Calculated properties

At the r²SCAN level, Ca₂AgBiS₄ in P2₁/m shows a formation enthalpy of -1.37 eV per atom.
At the PBE level, K2NiF4-type Rb₂MgF₄ shows a net spin moment of 0.00 Bohr magnetons per atom.
At the r2SCAN+U level, V₂F₉ in R-3 shows a mass density of 2.38 g/cm³ and an energy above the lowest-energy combination of other phases of 77 meV per atom.
At the r2SCAN+U level, Li₄Co₅O₁₀ in C2/m shows a mass density of 4.99 g/cm³ and an energy above the lowest-energy combination of other phases of 21 meV per atom.
At the r²SCAN level, FeBeSi in Fdd2 shows an average volume per atom of 9.6 Å³/atom.
At the r²SCAN level, Cs3LiF4 in I-43m shows a mass density of 4.42 g/cm³, an energy above the lowest-energy combination of other phases of 139 meV per atom and a cohesive energy Ec of 3.69 eV per atom.
At the PBE level, Li₂CoSn in F-43m shows a largest local moment of 0.76 μ_B, a Js of 0.00 T, an abs((N_↑ − N_↓)/(N_↑ + N_↓)) at EF of 0.0 % and a lowest energy among non-FM spin configurations, referenced to FM of -5 meV per magnetic atom.
According to r2SCAN+U, NaFe2F6 in P1 has a formation enthalpy of -2.65 eV per atom.
At the r²SCAN level, NiAs-type CrSe in P63/mmc shows a largest local moment of 3.71 μ_B, a Js of 1.21 T, an abs((N_↑ − N_↓)/(N_↑ + N_↓)) at EF of 100 % and a lowest energy among non-FM spin configurations, referenced to FM of 28.2 meV per magnetic atom. When it is measured, the ordered moment is 2.9 μB (powder, for Cr, in the basal plane, neutron diffraction).
According to HSE06, Mo2O5 in C2/c has a calculated minimum direct energy gap of 1.29 eV and a mass density of 4.31 g/cm³.
According to r²SCAN, Ag₂ZnO₂ in C2/c has an average volume per atom of 16.6 Å³/atom.
According to r2SCANh, GaTaO₄ in I4₁md has a calculated minimum direct energy gap of 3.85 eV, a mass density of 8.09 g/cm³ and an energy above the lowest-energy combination of other phases of 40 meV per atom.
At the r2SCAN+U level, VW2O6 in P42/mnm shows a formation enthalpy of -2.22 eV per atom.
At the PBE level, ZrBr in R-3m shows a mass density of 5.02 g/cm³, an energy above the lowest-energy combination of other phases of -29 meV per atom, a cohesive energy Ec of 4.80 eV per atom and a density of states at the Fermi level of 0.19 per eV per atom.
At the r2SCAN+U level, Ba3VO3(BO3) in P21 shows a net spin moment of 0.00 Bohr magnetons per atom.
At the PBE level, C1b MnPtSb shows a mass density of 10.20 g/cm³, an energy above the lowest-energy combination of other phases of 61 meV per atom, a cohesive energy Ec of 4.38 eV per atom and a density of states at the Fermi level of 0.32 per eV per atom. As measured, MnPtSb (F-43m) has a density of 10.38 g/cm³ (C1b, slowly cooled from 850 C, ordered).
At the an optimally tuned hybrid level, Na₃VO₄ in Pmn2₁ shows a calculated band gap of 7.27 eV.
According to PBE, CuF3 in R-3c has a net spin moment of 0.00 Bohr magnetons per atom.
According to r2SCAN+rVV10, Na4BaBi2 in R-3m has a mass density of 4.71 g/cm³, an energy above the lowest-energy combination of other phases of 13 meV per atom and a cohesive energy Ec of 2.38 eV per atom.
According to r²SCAN, Ni₉Bi in P4/mmm (remark: the magnetic order is undecided) has a largest local moment of 0.87 μ_B, a Js of 0.53 T, an abs((N_↑ − N_↓)/(N_↑ + N_↓)) at EF of 66 % and a lowest energy among non-FM spin configurations, referenced to FM of 0.0 meV per magnetic atom.
According to r²SCAN, Co6S7 in R3m has a largest local moment of 2.06 μ_B, a Js of 0.11 T, an abs((N_↑ − N_↓)/(N_↑ + N_↓)) at EF of 97 % and a lowest energy among non-FM spin configurations, referenced to FM of -38 meV per magnetic atom.
According to r2SCAN+rVV10, Co₂O(SO₄) in I4₁/amd has a mass density of 4.32 g/cm³.
At the HSE06 level, Pb₂As₂O₇ in C2/m shows a calculated minimum direct energy gap of 3.75 eV, a calculated Eg^SOC of 3.44 eV, a mass density of 6.09 g/cm³ and an energy above the lowest-energy combination of other phases of 28 meV per atom. As measured, Pb2As2O7 (phase not stated) has a density of 6.85 g/cm³ (given as specific gravity).
According to r²SCAN, Mn₂AlSbO₆ in R3 has a formation enthalpy of -2.17 eV per atom.